Computed values

* NiSi (space group Pmmn): r2SCAN E_form -0.41 eV/atom [measured: NiSi (Pnma): formation enthalpy = -86.3 kJ/mol]
* NiRuCoSi6 (space group P3m1): LDA (remark: doubtful: it includes the strain energy of another functional's geometry) E_form -0.47 eV/atom